{"compound": "V2WMoS8", "space_group": "P-6m2", "method": "r2SCAN+rVV10", "magnetization M [μ_B/atom]": 0.16}
{"compound": "Ga2Pt3Ti3B", "space_group": "Amm2", "method": "r²SCAN", "density of electronic states g(E) within roughly 0.2 eV on either side of the Fermi level [states/eV per atom]": 0.741}
{"compound": "B1 LiCl", "method": "PBE+D3", "atomic volume [A^3/atom]": 16.4, "observed": "volume 17.00 Å³/atom (diffraction)"}
{"compound": "NiO", "space_group": "R-3m", "system": "-1.2% uniaxial strain along [0001]", "method": "GGA-PBEsol", "remark": "doubtful: the k-points may have missed a band edge, or a crossing of bands", "CBM effective mass [m0]": 0.91}
{"compound": "In2O3", "space_group": "P3121", "method": "GGA-PBEsol", "atomic volume [A^3/atom]": 12.2, "observed": "In2O3 (R-3c): volume 12.61 Å³/atom (diffraction)"}
{"compound": "TaNb3As2P2", "space_group": "Pmm2", "system": "+1.2% uniaxial strain along [001]", "method": "AM05", "density of electronic states g(E) within roughly 0.2 eV on either side of the Fermi level [states/eV per atom]": 0.173, "strain energy Es [meV per atom]": 1.372, "uniaxial stress σ (positive in tension) [GPa]": 2.253}
{"compound": "ZrSiC2", "space_group": "P3m1", "system": "biaxially strained by +2% in the (0001) plane, cell otherwise fixed", "method": "GGA-PBEsol", "strain energy Es [meV per atom]": 11.52, "mean in-plane normal stress in the tension-positive convention [GPa]": 6.978}
{"compound": "MgCdCu2O4", "space_group": "Pm", "system": "Pm order with 62% unlike pairs", "method": "r²SCAN", "largest single-site spin moment (m_max) [Bohr magnetons]": 0.676}
{"compound": "ordered W0.5Mo0.5S1.5Te0.5", "space_group": "Imm2", "system": "(010) in-plane biaxial strain of -0.75%", "method": "PBE+D3(BJ)", "atomic volume [A^3/atom]": 19.0}
{"compound": "SnGeS2", "space_group": "Cm", "method": "HSE06@PBE", "computed minimum vertical band gap [eV]": 0.333}
{"compound": "TiIr2NiSi4", "space_group": "Pm", "system": "+2.25% shear strain between [100] and [010]", "method": "GGA-PBE", "density of electronic states g(E) within roughly 0.2 eV on either side of the Fermi level [states/eV per atom]": 0.562, "strain energy Es [meV per atom]": 0.679, "τ_shear [GPa]": 0.661}
{"compound": "SnTi2CdO6", "space_group": "R3", "method": "LDA", "computed minimum vertical band gap [eV]": 1.862}